Compound; Symmetry; Case; Theory; Remark; Maximum zone-center phonon frequency (no LO-TO splitting) [cm^-1]; lab value
TiTaNbCo9; P4mm; -; MACE-MPA-0 (machine-learned potential); without LO-TO splitting; 272; -
ZnBa2Ca2Pd3O8; P4/mmm, No. 123; -; MACE-MPA-0 (machine-learned potential); without LO-TO splitting; 760; -
SnGe3Te4; R3m; -; PBEsol; without LO-TO splitting; 132; -
ordered AlP0.5As0.5; R3m, No. 160; under 1.5 GPa; PBE; without LO-TO splitting; 418; -
MnRh2NiAl4; Cmmm, No. 65; -; SevenNet-l3i5 (machine-learned potential); without LO-TO splitting; 374; -
Ge2SiN4; Cc; -3% uniaxial strain along [010], other dimensions held; PBEsol; without LO-TO splitting; 926; -
Rb5PI2; P4/mmm, No. 123; -; PET-MAD-S 1.6 (machine-learned potential); "doubtful: it relaxed to a cell whose proportions differ from the given one's by over 8%; without LO-TO splitting"; 129; -
Co3S4; Fd-3m; +2.25% biaxial strain in the (001) plane, other dimensions held; MACE-MPA-0 (machine-learned potential); without LO-TO splitting; 327; Co3S4 (cubic thiospinel, Fd-3m): highest zone-centre phonon 389 cm⁻¹ (film, Raman spectroscopy)
CaZn2N2; P-3m1; -; PBEsol; without LO-TO splitting; 451; -
ZrGe3O8; P2/m; -; MACE-MPA-0 (machine-learned potential); without LO-TO splitting; 751; -
LaF3; Pnma; -1% uniaxial strain along [100]; PBE; without LO-TO splitting; 433; -
CoAuNi2Si4; Pm, No. 6; -; SevenNet-l3i5 (machine-learned potential); without LO-TO splitting; 402; -
TiO2; P6222; on the lattice of GeO2; PBE; without LO-TO splitting; 1082; unstrained TiO2 (rutile, P42/mnm): highest zone-centre phonon 826 cm⁻¹ (single crystal, B2g mode)
SrCd2As2; P-3m1, No. 164; -; PET-MAD-S 1.6 (machine-learned potential); without LO-TO splitting; 160; -
Ni2CN; P4/mmm; on the lattice of V2CN; PET-OMat-S (machine-learned potential); without LO-TO splitting; 190; -
A15 trivanadium silicide; Pm-3n, No. 223; biaxially strained by +1% in the (111) plane, cell otherwise fixed; r2SCAN; without LO-TO splitting; 341; -
GaInAsSb; Pmm2; -; PBE; without LO-TO splitting; 212; -
Ba2SbNbO6; P4/mmm, No. 123; -; MACE-MPA-0 (machine-learned potential); without LO-TO splitting; 578; -
lutetium orthotantalate; P-4m2, No. 115; under 5 GPa; PBE; without LO-TO splitting; 662; -
WS2; P63/mmc; on the lattice of WSe2; rev-vdW-DF2; without LO-TO splitting; 404; WS2 (P63/mmc): highest zone-centre phonon 438 cm⁻¹ (at 300 K, by infrared reflectance, on a pressed pellet)
AuPb4; Ccce; -; PBEsol; without LO-TO splitting; 110; -
ZrTiMoC; P-6m2, No. 187; -; PET-OMat-S (machine-learned potential); without LO-TO splitting; 585; -
CdZn2Te3; P3m1, No. 156; uniaxially strained by +2% along [1-100]; r2SCAN; without LO-TO splitting; 184; -
lutetium scandium oxide; P3m1, No. 156; -; PBE; without LO-TO splitting; 536; -